K2Ge2Se5 (P21/m): theory against experiment

Volume. Calculations give 34.63 Å³/atom with DFT-PBE and 31.58 Å³/atom with r²SCAN+rVV10. In the lab it is 32.08 Å³/atom (diffraction).